DFT results

r²SCAN run on L12 AuCu₃ (#221) finished: ν_VRH = 0.349, longitudinal wave velocity of the polycrystalline aggregate = 4.381 km/s, polycrystalline transverse sound velocity = 2.109 km/s, Debye temperature from elastic constants = 299.7 K [experiment: Debye temperature = 285 K (calorimetric, low-temperature limit)]
GGA-PBEsol run on CaHgBi (#216) finished: ρ_calc = 8.174 g cm⁻³, mean nearest-neighbour (NN) spacing = 3.096 Å, unit-cell parameter a = 7.149 Å, average Hg-site bond length (8 nearest neighbors) = 3.096 Å
vdW-DF-C09 run on Ag₉In₅ (#156) finished: N(E) within ~0.4 eV of EF = 0.343 states/eV per atom
LDA run on Mn₆AlBSb (#174), spin polarisation off finished: theoretical energy gap = 0.00 eV
PBE+D3(BJ) run on face-centered cubic Cu finished: volume = 11.5 A^3/atom [experiment: volume = 11.83 Å³/atom (diffraction)]
PBE+D3(BJ) run on Al₄Se₃S (#156) finished: harmonic mean of the directional hole effective masses = 0.456 m0, Hill shear modulus = 19.08 GPa, VRH Young's modulus = 47.64 GPa, stiffness matrix element C11 = 96.97 GPa, stiffness matrix element C12 = 26.35 GPa
LDA run on Sc₃BN₄ (#36) finished: volume = 11.0 A^3/atom
B3LYP run on Ruddlesden–Popper KLaTiO₄, under an applied pressure of 5 GPa finished: theoretical energy gap = 4.44 eV [experiment: KLaTiO4 (P4/nmm) at ambient pressure: band gap = 4.09 eV (powder)]
GGA-PBEsol run on TaNbSi₂ (#166) finished: N(E) within ~0.2 eV of EF = 0.636 states/eV per atom, average Fermi velocity = 4.992 10⁵ m/s
r²SCAN run on Hf4WC5 (R-3m) finished: N(E) within ~0.2 eV of EF = 0.179 states/eV per atom
LDA run on NiAs-type CrTe (#194), FM finished: theoretical energy gap = 0.00 eV [experiment: CrTe (B8_1 (NiAs type), P63/mmc): band gap = 0 eV (metallic, no gap)]
GGA-PBEsol run on PbGe₃ (#156) finished: min. optical phonon freq. at Γ (imag. as negative) = 25.81 1/cm
vdW-DF-C09 run on α-Ti, (0001)-plane biaxial strain: -2.4%, cell clamped out of plane (remark: without LO-TO splitting) finished: maximum zone-center phonon frequency (no LO-TO splitting) = 231 1/cm
LDA run on CaCu5-type LaCo₅ finished: N(E) within ~0.2 eV of EF = 1.731 states/eV per atom, DOS spin polarization near EF = -68.39 %, highest spin magnetic moment among all atomic sites = 1.399 μ_B [experiment: ordered moment = 1.76 μB (for Co, 293 K, time-of-flight neutron powder diffraction)]
PBE+U run on Gd₂CO₅ (#63) finished: unit-cell parameter a = 3.864 Å, lattice parameter b = 6.991 Å, length of lattice vector c = 15.42 Å
GGA-PBEsol run on Zn₂SSe (#216) finished: volume = 20.8 A^3/atom